First-principles data

PBE predicts that infinite-layer CaCuO2 has a density of states at the Fermi level of 0.176 states/eV per atom and a mean Fermi velocity of 6.711 10⁵ m/s. SCAN gives diantimony tetroxide in Fm-3m (in the unit cell of BiO2) a density of states at the Fermi level of 0.572 states/eV per atom and a mean Fermi velocity of 3.350 10⁵ m/s. PBEsol predicts that RuNiGa2 in P4/mmm (strained +3% in shear between [100] and [001]) has a density of states at the Fermi level of 0.339 states/eV per atom and a mean Fermi velocity of 5.512 10⁵ m/s. LDA predicts that WC-type niobium nitride in P-6m2 has a density of states at the Fermi level of 0.118 states/eV per atom. LDA gives indium bismuthide in Pmmn a density of states at the Fermi level of 0.469 states/eV per atom. PW91 predicts that germanium in Im-3m (P = 0.5 GPa) has a density of states at the Fermi level of 0.518 states/eV per atom and a mean Fermi velocity of 15.48 10⁵ m/s. Experimentally, Ni (Fm-3m) has an ordered moment of 0.6 μB (for Ni, reduced to saturation at 0 K). WC gives nickel a density of states at the Fermi level of 1.672 states/eV per atom, a mean Fermi velocity of 2.915 10⁵ m/s, a spin polarisation near the Fermi level of -80.31 % and a largest spin moment on one atom of 0.656 μB. LDA gives Nb2AlNi in Pmm2 (P = 8 GPa) a density of states at the Fermi level of 0.943 states/eV per atom and a mean Fermi velocity of 2.656 10⁵ m/s. PBEsol predicts that molybdenum phosphide in P63/mmc (+3% [1-100] uniaxial strain, lateral dimensions fixed) (remark: doubtful) has a density of states at the Fermi level of 0.475 states/eV per atom. PBE gives an ultrathin sheet of WReO6 (in the unit cell of WMoO6) a density of states at the Fermi level of 0.217 states/eV per atom. r2SCAN predicts that Mn2PCl in P3m1 has a density of states at the Fermi level of 0.202 states/eV per atom, a mean Fermi velocity of 1.655 10⁵ m/s and a largest spin moment on one atom of 4.020 μB. PBE predicts that PtNiSi2 in Pmc21 has a density of states at the Fermi level of 0.240 states/eV per atom. PBE gives PtNiSi in P63/mmc (P = 7.5 GPa) a density of states at the Fermi level of 0.583 states/eV per atom. PBEsol predicts that Pb2BiTaO6 in P4/mmm has a density of states at the Fermi level of 0.188 states/eV per atom. PBE+SOC predicts that platinum (ε_biax = +2.4% in the (111) plane, all other strains zero) has a density of states at the Fermi level of 1.650 states/eV per atom and a mean Fermi velocity of 3.696 10⁵ m/s. PBE+D3(BJ) gives Ag2Ga2SSe3 in P3m1 (remark: doubtful) a density of states at the Fermi level of 0.725 states/eV per atom. PBEsol predicts that HfZrCN in P-6m2 (ε_biax = -3% in the (0001) plane, all other strains zero) has a density of states at the Fermi level of 0.249 states/eV per atom. RPBE gives Ir2TlPb2 in P-3m1 (+2.4% uniaxial strain along [0001]) a density of states at the Fermi level of 0.332 states/eV per atom. WC predicts that RuWO5 in Amm2 has a density of states at the Fermi level of 0.241 states/eV per atom. MS2 predicts that WTiO4 in Cmmm has a density of states at the Fermi level of 0.562 states/eV per atom. r2SCAN predicts that zinc silicon nitride in P-6m2 has a density of states at the Fermi level of 0.251 states/eV per atom and a mean Fermi velocity of 5.367 10⁵ m/s. PBE gives CaCoO2 in P4/mmm (+1.6% [100] uniaxial strain, lateral dimensions fixed) a density of states at the Fermi level of 0.779 states/eV per atom, a mean Fermi velocity of 2.764 10⁵ m/s, a spin polarisation near the Fermi level of -77.79 %, a largest spin moment on one atom of 1.828 μB, an energy relative to the unstrained cell of 2.226 meV/atom and a uniaxial stress, positive in tension of 4.041 GPa. vdW-DF-cx predicts that PtMoSe3Te in P3m1 has a density of states at the Fermi level of 0.469 states/eV per atom. PBEsol gives HfN in P-6m2 a density of states at the Fermi level of 0.861 states/eV per atom and an energy relative to the P63/mmc structure of 372.5 meV/atom. r²SCAN+SOC predicts that TiNbGe2 in Amm2 (-0.75% biaxial strain in the (100) plane) has a density of states at the Fermi level of 0.377 states/eV per atom and a mean Fermi velocity of 6.757 10⁵ m/s. PBEsol gives an ultrathin sheet of ReSSe a density of states at the Fermi level of 0.499 states/eV per atom. LDA gives Rb2VPAs in Immm a density of states at the Fermi level of 0.414 states/eV per atom, a spin polarisation near the Fermi level of 28.64 % and a largest spin moment on one atom of 2.037 μB. PBE gives ZnSiPBi in R3m (P = 1.5 GPa) (remark: doubtful: the k-mesh, or the interpolation on it, may be too coarse) a density of states at the Fermi level of 0.640 states/eV per atom and a mean Fermi velocity of 5.248 10⁵ m/s. PBEsol gives MoCoNi in I4mm a density of states at the Fermi level of 1.143 states/eV per atom, a mean Fermi velocity of 3.083 10⁵ m/s, a spin polarisation near the Fermi level of -27.64 % and a largest spin moment on one atom of 0.930 μB. r2SCAN gives B1 silicon carbide a density of states at the Fermi level of 0.110 states/eV per atom and an energy relative to the R3m structure of 824.1 meV/atom. PBEsol+D3(BJ) gives HfTiGe2 in P21/m a density of states at the Fermi level of 0.182 states/eV per atom. LDA gives BaSrTa2O6 in P4/mmm a density of states at the Fermi level of 0.226 states/eV per atom.